{"compound": "InAlO3", "space_group": "R32", "system": "R32 site ordering, fraction of unlike pairs = 88%", "method": "DFT-PBE", "average volume per atom [Å³ per atom]": 10.9}
{"compound": "SnO2 (stannic oxide)", "space_group": "P6_222", "method": "PET-MAD-S 1.6+D3(BJ) (machine-learned potential)", "average volume per atom [Å³ per atom]": 22.4, "measured": "SnO2 (P42/mnm): volume = 11.92 Å³/atom (diffraction)"}